r2SCAN+U predicts that NaGdCu6O8 (Pm-3) has a bulk modulus K of 161 GPa.

r²SCAN gives chalcopyrite zinc silicon phosphide an ε_∞ (r2SCAN) of 9.49. Experiment gives it an electronic permittivity of 9.4 (in the basal plane).

a hybrid's calculation of manganese's light (HSE06 ΔSCF on r2SCAN+U's structure, scaled to measurement) predicts that 8H-zinc sulfide has an emission energy E_em of Mn²⁺ of 2.12 eV.

r²SCAN predicts that Fe3CoGa (No. 8) has a volume of 12.0 Å³ per atom.

r²SCAN gives Zr3Ti2Al3 (No. 193) a volume of 19.2 Å³ per atom.

r2SCAN+rVV10 predicts that the (001) surface plane of rhenium dioxide trifluoride (ReO2F3) (No. 64) has a surface energy of 0.10 J/m2.

r²SCAN gives a neutral beryllium vacancy defect (VBe) in SrBe3O4 (No. 190) (Be-rich regime) an E_form of 8.41 eV.

r²SCAN gives a (010)-oriented Ag2ZnIn2S5 surface (No. 8) an ionization potential of 5.64 eV.

r²SCAN predicts that Ni8Si (No. 139) has a largest site-resolved magnetic moment of 0.58 μB, a magnetic polarization J of 0.49 T, an absolute DOS spin polarization at E_F of 46 % and an energetic preference for ferromagnetism over the lowest-lying alternative ordering of 25 meV per magnetic atom.

RPBE gives a (100)-oriented hollandite-type BaRu6O12 surface a hydrogen adsorption energy calculated with the RPBE functional of -0.898 eV.

r²SCAN gives Fe5Co6Al (No. 71) a largest site-resolved magnetic moment of 3.10 μB, a magnetic polarization J of 2.10 T, an absolute DOS spin polarization at E_F of 47 % and an energetic preference for ferromagnetism over the lowest-lying alternative ordering of 194 meV per magnetic atom.

r2SCAN+rVV10 gives BaCa2Ti2O7 (I4/mmm) a magnetic moment of 0.00 μB per atom.

vdW-DF-cx gives LiTl3O2 (No. 12) a ρ of 9.26 g/cm³ and a formation energy with respect to competing phases of 18 meV/atom.

r²SCAN gives Hf7Ru(P2O7)8 (No. 1) a volume of 14.3 Å³ per atom.

GGA-PBEsol gives Mg2Al7 (No. 162) a magnetic moment of 0.00 μB per atom.

r2SCAN, against HSE06's band edges predicts that scandium on the tin site (ScSn) in tin disulfide (SnS2) (No. 227) has a donor ionisation energy (E_C − E_D) of 1.24 eV, an acceptor ionisation energy (E_A − E_V) of 0.83 eV and a min(E_T − E_V, E_C − E_T) for the deepest defect level of 0.83 eV.

r2SCAN+rVV10 gives Tl2Cd5Se8 (No. 119) a computed E_g^dir of 0.63 eV.

r²SCAN gives Mg15MoSi16O48 (No. 8) a volume of 8.2 Å³ per atom.

HSE predicts that In2SiS3 (No. 2) has a computed E_g^dir of 2.08 eV and a computed band gap in the presence of spin-orbit coupling of 1.78 eV.

r²SCAN predicts that YFe5Al7 (No. 44) has a magnetic moment of 0.81 μB per atom. Experiment gives YFe5Al7 (I4/mmm) a saturation moment per atom of 0.446 μB (iron magnetization per formula unit).

HSEsol gives K16Bi7InCl40 (No. 8) a volume of 26.8 Å³ per atom.

band alignment in G0W0 (on r2SCAN's bands) gives the (010) surface of RbBi5Nb4O18 (Cm) (remark: from the mean of two faces 2.8 eV apart) a G₀W₀ ionization energy (IE) of the lowest-energy facet of 6.47 eV and an EA (G0W0) of 2.21 eV.

r²SCAN gives ordered Ga0.75Al0.25Sb (No. 121) a volume of 29.0 Å³ per atom.

r²SCAN gives L11 PdPt (No. 166) a volume of 15.1 Å³ per atom.

r²SCAN predicts that AgAlSiSe4 (No. 82) has a volume of 25.5 Å³ per atom.

r2SCAN for the defects, against the other code's G0W0 band edges gives ordered SrZr0.75Ti0.25O3 (No. 2) a p-type pinning level above the G0W0 valence band edge of 1.63 eV and a depth of the n-type pinning level below the G₀W₀ quasiparticle CBM of -0.43 eV.

r²SCAN gives MnCuAl2 (P4/mmm) a root-mean-square Fermi speed ⟨v_F²⟩^(1/2) of 6.01 10⁵ m/s, an a-axis plasma energy ħω_p of 4.71 eV, a plasma frequency ω_p along b of 4.71 eV and a plasma frequency ω_p along c of 4.46 eV.

r²SCAN predicts that a (131)-oriented Hf2S3 surface (No. 12) has an electron work function of 3.83 eV.

r2SCAN+rVV10 gives Ti5SiSb2 (I4/mcm) a G of 75 GPa and an E-modulus of 190 GPa.

HSE gives SnGe4O9 (No. 5) a computed E_g^dir of 4.79 eV.

HSE06+D3 gives K3BiO3 (I-43m) a computed bandgap of 4.08 eV.

derived from a search for surface states (r2SCAN+rVV10) gives ZnGaPS (No. 25) a semi-local surface gap normalised to the bulk value, E_g,surf/E_g,bulk of 100 %.